Computed values

GFN1-xTB (tight binding) run on BAs (P63/mmc) finished: atomic volume = 17.2 Å3/atom; vs expt.: BAs (F-43m): volume 13.63 Å³/atom (diffraction)
DFT (PBEsol) run on CdTl₂SnSb₄ (Cm, No. 8) finished: density = 6.587 g/cm3, average nearest-neighbor distance = 2.820 Å, lattice parameter a = 15.38 Å, cell parameter along the b axis = 4.659 Å, c lattice constant = 8.052 Å, interaxial angle β in the conventional cell = 99.84 degrees
DFT (PBEsol) run on InBPSb (R3m), at 3 GPa finished: (V − V_0)/V_0 = -3.549 %
GW (G₀W₀@PBEsol) run on GaAl3As3Sb (R3m) finished: calculated direct gap E_g,dir = 1.145 eV
optB88-vdW run on SiGe (Cm), +4.5% shear strain between [010] and [001] (remark: doubtful: the gap is so narrow that the bands may be inverted) finished: conduction-band effective mass = 0.29 m0
DFT (PBE) run on Re₁₁MnC₄ (Amm2, No. 38) finished: atomic volume = 12.2 Å3/atom
PET-OMat-S (machine-learned potential) run on rhombohedral germanium(II) telluride, (112̄0) in-plane biaxial strain of -0.8% finished: atomic volume = 28.0 Å3/atom; vs expt.: unstrained GeTe (Fm-3m): volume 26.81 Å³/atom (diffraction)
DFT-LDA run on GeSb2Se2Te2, sheet (remark: doubtful) finished: ionization potential = 5.80 eV
GFN1-xTB (tight binding) run on ordered Hf₀.₂₅Ti₀.₇₅O₂ (P2/m, No. 10), (001) in-plane biaxial strain of -1% finished: conduction-band effective mass = 1.41 m0
DFT (PBE) run on AuGaS₂ (C2/m, No. 12) finished: atomic volume = 18.4 Å3/atom
DFT (PBEsol) run on ordered AlAs₀.₅Sb₀.₅ (P4/mmm, No. 123), at p = 4 GPa (remark: doubtful) finished: avg. Fermi velocity v_F = 6.368 10⁵ m/s
optB88-vdW run on antimony tritelluride, 2D sheet finished: calculated E_g = 0.77 eV